DFT results

[DFT (PBEsol)] Mo3S5Te, neutral vacant molybdenum site (VMo) (next to 6 S) in a sheet, cell size N_atoms = 27: height difference Δz between the highest and lowest atoms = 3.578 angstrom, avg. 1NN radial relaxation around the defect (+ outward, − inward) = 0.002 angstrom, greatest distance moved by any host atom = 0.171 angstrom
[DFT (r2SCAN)] Bi3InTe4(100) surface in I4/mmm, film thickness 12.8 Å: calculated Eg = 0.00 eV
[DFT (r2SCAN)] Al16Rh7Ti6 in Fm-3m, neutral vacant titanium site (VTi), 29-atom cell, μi = μi(pure element): formation energy = 2.81 eV
[r2SCAN+D3(BJ)] GaIn3ScN5 in R3m, neutral vacant indium site (VIn) (site 2 of 3), 30-atom cell, μi = μi(pure element) (remark: doubtful: it includes the strain energy of another functional's geometry): formation energy = 6.46 eV
[r2SCAN+D3(BJ)-ATM] GaRhVTi(110) surface in F-43m, film thickness 4.3 Å: surface energy γ = 2.35 J/m2
[HISS] fluorite-type Sn2Pt, tungsten substituting for platinum (WPt), 1 out of 8: DOS within ~0.4 eV of EF = 0.291 states/eV per atom
[DFT (PBEsol)] Sn2HgZnTl4S8 in P2: conduction-band effective mass = 0.63 m_e
[DFT (PBEsol)] BiPdCa(110) surface in F-43m, film thickness 9.5 Å: work function φ = 3.55 eV
[N12] stannite SnCdCu2Te4, tungsten substituting for cadmium (WCd), 1 out of 4 (remark: doubtful: the moment doesn't fit the electron count, so bands are partly filled on this k-mesh): M_tot per cell = 0.754 μB, maximum spin magnetic moment on a single atom = 0.449 μB
[SevenNet-l3i5 (machine-learned potential)] AlInBaTe4 in P4/nbm: average volume per atom = 38.7 Å^3/atom
[DFT (PBEsol)] RhCaSi(100) surface in P4/nmm, film thickness 10.2 Å: DOS within ~0.2 eV of EF = 0.608 states/eV per atom
[DD-PBE0] Sb4O5Br2 in P21/c, neutral vacant antimony site (VSb) (3-fold site), cell size N_atoms = 44: calculated largest eigenvalue gap in the neighborhood of the Fermi level = 1.375 eV, calculated energy gap between occupied and unoccupied states = 1.163 eV, M_tot per cell = 1 μB, maximum spin magnetic moment on a single atom = 0.186 μB; vs measured: undoped Sb4O5Br2 (P21/c): band gap 3.4 eV (powder, UV-vis absorption edge)
[DFT (PBEsol)] wurtzite copper hydride: heat of formation = 0.08 eV atom⁻¹; vs measured: formation enthalpy 5.1 kcal/mol (298 K)
[vdW-DF-C09] Y3IrAg2 in P-3m1, (10-10) surface, 8.6 Å film: work function φ = 2.90 eV
[BLYP] NiNaAsO4 in R-3, molybdenum substituting for arsenic (MoAs), 1 out of 6: M_tot per cell = 11 μB, maximum spin magnetic moment on a single atom = 1.525 μB
[PET-OMAD-S (machine-learned potential)] BiAgSBr2 in Cmcm, phosphorus substituting for sulfur (PS), 1 out of 6 (remark: doubtful: it includes the strain energy of another functional's geometry): ΔE_sub = 1.22 eV
[optB86b-vdW] Pt2ZrSr(110) surface in P4/mmm, film thickness 12.0 Å (remark: doubtful: it includes the strain energy of another functional's geometry): surface energy γ = 1.11 J/m2
[DFT (PBEsol)] SnFeNbLi(110) surface in F-43m, film thickness 6.5 Å: total magnetic moment per atom = 0.30 Bohr magnetons per atom
[DFT (r2SCAN)] Rh2HfY2 in P4/mbm: DOS within ~0.2 eV of EF = 0.703 states/eV per atom
[MACE-MPA-0 (machine-learned potential)] MoMnP2(11-20) surface in P63/mmc, film thickness 6.4 Å: surface energy γ = 1.86 J/m2
[DFT-LDA] YAu3Ga2 in C2/m (remark: doubtful: it includes the strain energy of another functional's geometry): heat of formation = -0.60 eV atom⁻¹
[DFT (r2SCAN)] Pd4Pt in I4/m: DOS within ~0.2 eV of EF = 1.943 states/eV per atom
[WC] NbTa2(10-10) surface in P-3m1, film thickness 12.0 Å (remark: doubtful: it includes the strain energy of another functional's geometry): surface energy γ = 2.91 J/m2
[DFT-LDA] Nb4Mo in I4/m, (110) surface, 5.1 Å film: work function φ = 3.59 eV